{"compound": "Mg3ScTi15N20", "space_group": "R3m", "method": "r2SCAN", "bulk modulus B [GPa]": 264}
{"compound": "Ca2HgSn", "space_group": "Fm-3m", "method": "HSE06", "computed minimum direct band gap [eV]": 0.25}
{"compound": "Dy12Pb3SnB4(100) surface", "space_group": "Im-3m, cubic", "method": "r2SCAN", "γ_surf [J/m2]": 1.1}
{"compound": "MnTiGeO5", "space_group": "Pnma, orthorhombic", "method": "r2SCAN+U", "volume per atom [Å³ per atom]": 12}
{"compound": "Ge5P12S5", "space_group": "Pm, monoclinic", "method": "r2SCAN+rVV10", "theoretical density [g/cc]": 3.17, "energy relative to competing phases [meV per atom]": 68, "energy of cohesion [eV atom⁻¹]": 3.64}
{"compound": "CsAsOF2(102) surface", "space_group": "P2_12_12_1, orthorhombic", "method": "r2SCAN", "remark": "perhaps lowered by a distortion", "γ_surf [J/m2]": 0.2}
{"compound": "LiSiB6", "space_group": "Cmce, orthorhombic", "method": "TASK", "computed energy difference ΔEg between the smallest direct and fundamental band gaps in TASK [eV]": 0.63}
{"compound": "ScZrP2(110) surface", "space_group": "P4/mmm, tetragonal", "method": "r2SCAN", "γ_surf [J/m2]": 0.8}
{"compound": "iridium(IV) oxide (IrO2)", "space_group": "Pbcn, orthorhombic", "expt.": "IrO2 (P42/mnm): volume = 10.68 Å³/atom (diffraction)", "method": "PBEsol", "volume per atom [Å³ per atom]": 10}
{"compound": "ScNb4C4H(001) surface", "space_group": "I4/m, tetragonal", "method": "r2SCAN", "electron work function [eV]": 3.4}
{"compound": "ZnGaSbTe", "space_group": "Pmc21", "method": "HSE06", "computed minimum direct band gap [eV]": 0.73}
{"compound": "BaSr3Sc2Ga2O10", "space_group": "P-62c, hexagonal", "method": "r2SCAN", "E_form [eV atom⁻¹]": -3.0}
{"compound": "bismuth orthosilicate (Bi4Si3O12)", "space_group": "I-43d, cubic", "method": "r2SCAN", "G [GPa]": 56, "Young modulus [GPa]": 130}
{"compound": "CoNi2Si6", "space_group": "Immm", "system": "(101) surface, no spin", "method": "r2SCAN", "γ_surf [J/m2]": 1.4}
{"compound": "TaNb2VIr4Ge4", "space_group": "I-42m", "method": "r2SCAN", "G [GPa]": 82, "Young modulus [GPa]": 218}
{"compound": "Sc3Al3C2O5", "space_group": "P6_3/mmc, hexagonal", "method": "r2SCAN+rVV10", "theoretical density [g/cc]": 3.69, "energy relative to competing phases [meV per atom]": 20, "energy of cohesion [eV atom⁻¹]": 6.71}